DFT results

formula, symmetry, system, theory, remark, result, experimental value
Ba2CoWO6, Fm-3m, -, DFT-PBE, -, highest spin moment of any atom 2.684 Bohr magnetons, "ordered moment 2 μB (cubic double perovskite, rock-salt ordered, powder, for Co, 2 K, neutron diffraction)"
(11-20)-oriented In3GaN3As surface, P3m1, 8.9 Å thick film, PET-OMat-S (machine-learned potential), -, surface energy 0.45 J/m^2, -
NbS2, -, "neutral S vacancy in a sheet, 36-atom cell", DFT-PBE, -, work function φ 5.85 eV, -
rhombohedral sodium niobate, R3c, -, B3LYP, -, calculated largest spacing between adjacent energy levels near the Fermi level 4.435 eV; calculated HOMO-LUMO energy gap ΔEHL 4.435 eV, NaNbO3 (Pbcm): band gap 3.4 eV (photoconductivity)
Al3BN4, -, two-dimensional (2D) nanosheet, HSE06@PBE, -, CBM depth below vacuum 2.10 eV, -
2H-SnS2, P-3m1, -, PBEsol+D3(BJ), -, cell volume per atom 21.2 Å^3/atom, -
Ag2AlGaSe4, I-4, -, HSE06@PBE, -, calculated bandgap energy 1.72 eV, -
tetra-auricupride (AuCu), -, "(110)-oriented surface, 8.1 Å thick film", WC, -, work function φ 5.06 eV, -
RbK3Bi8, P-4m2, -, DFT-PBE, -, mixing energy relative to KBi2 and RbBi2 in the Fd-3m structure 0.349 meV atom⁻¹, -
GeBiSbTe4, -, "neutral vacant Te site (next to 3 Ge) in a sheet, 28-atom supercell", DFT-PBE, doubtful, CBM depth below vacuum 4.55 eV, -
Ba3Zr2SnO9, Cmmm, -, SevenNet-0 (machine-learned potential), -, cell volume per atom 15.2 Å^3/atom, -
LuScSi2O7, C2, "neutral H in an interstitial position, 33-atom supercell", DFT-PBEsol, -, highest spin moment of any atom 0.188 Bohr magnetons, -
SnC, Pnnm, -, PET-MAD-S 1.6 (machine-learned potential), -, ΔHf 0.82 eV/atom, -
(11-20)-oriented In2GaAl2P5 surface, R3m, 8.0 Å thick film, DFT-PBE, -, E_vac − E_VBM 5.48 eV, -
demicheleite-(I) (bismuth sulfoiodide), -, "Se substituting for S, site fraction 1/8", hybrid DFT (HSE06), -, calculated largest spacing between adjacent energy levels near the Fermi level 2.302 eV; calculated HOMO-LUMO energy gap ΔEHL 2.302 eV, undoped BiSI (Pnma): band gap 1.59 eV
FeCo4Ni, P3m1, "Ga substituting for Co (site 4 of 4), 6.25% Ga doping, +1% biaxial strain in the (0001) plane", DFT-PBEsol, -, DOS within ~0.4 eV of EF 1.106 states/eV per atom; near-EF spin polarization -43.75 %; cell spin magnetic moment 34.8 Bohr magnetons; highest spin moment of any atom 2.356 Bohr magnetons, -
(100)-oriented anti-Ruddlesden–Popper Ca4Bi2O surface, -, 4.7 Å thick film, DFT (r2SCAN), -, CBM depth below vacuum 2.51 eV, -
TiMoTe4, Pmn21, "sheet, 1 layer", rev-vdW-DF2, -, DOS within ~0.2 eV of EF 0.759 states/eV per atom, -
CuAg2TeS3Cl, Cm, -, PET-OMat-S+D3(BJ) (machine-learned potential), -, cell volume per atom 22.4 Å^3/atom, -
(111)-oriented AuCu3-type LaTl3 surface, -, 5.5 Å thick film, SevenNet-0 (machine-learned potential), -, surface energy 0.42 J/m^2, -
MnAl2Te4, I-42m, "Pb substituting for Al, site fraction 1/8", hybrid DFT (HSE06), "doubtful: a missing or small moment may come from starting with too little spin, or none", calculated largest spacing between adjacent energy levels near the Fermi level 0.725 eV; calculated HOMO-LUMO energy gap ΔEHL 0.000 eV; cell spin magnetic moment 0.000 Bohr magnetons, -
Al2PAs, R3m, -, HSE06+D3(BJ), -, calculated largest spacing between adjacent energy levels near the Fermi level 2.093 eV; calculated HOMO-LUMO energy gap ΔEHL 2.093 eV, -
(010)-oriented FeNiB2 surface, Pmn21, 5.2 Å thick film, DFT-PBE, -, work function φ 4.50 eV, -
Si2N2O, Cmc21, "(010) surface, 8.3 Å film", DFT-PBEsol, -, surface energy 2.18 J/m^2, -
gallium arsenide, -, "film, in (10-10) orientation,, roughly 10 Å in thickness, outermost As sites occupied by Sb", DFT (LDA), -, E_vac − E_VBM 4.34 eV, -
Mo4Se7Te, P3m1, "neutral vacant Se site (site 5 of 7), 36-atom supercell, elemental reference states", MACE-MPA-0+D3(BJ) (machine-learned potential), -, ΔEf 2.96 eV, -
NbW2CN2, C2, -, DFT-PBEsol, -, a 6.354 Å; b 5.019 Å; cell parameter along the c axis 4.063 Å, -
(110)-oriented chalcopyrite magnesium silicon nitride surface, -, 8.1 Å thick film, HSE06@PBE, -, E_vac − E_VBM 6.24 eV, -
β-GaAlO3, C2/m, -, DFT-PBE, -, minimum atomic pair distance r_min 1.854 Å, -
gallium telluride, -, "Bi substituting for Te in a sheet, site fraction 1/18", hybrid DFT (HSE06), -, calculated largest spacing between adjacent energy levels near the Fermi level 1.640 eV; calculated HOMO-LUMO energy gap ΔEHL 0.354 eV; highest spin moment of any atom 0.182 Bohr magnetons, -
RbAu4In6, P-6m2, -, DFT-PBEsol, doubtful, DOS within ~0.4 eV of EF 0.312 states/eV per atom, -
wurtzite ZnO, P63mc, "(10-10) surface, 11.4 Å film", hybrid DFT (HSE06), -, CBM depth below vacuum 4.50 eV, electron affinity 4.6 eV ((10-10) face)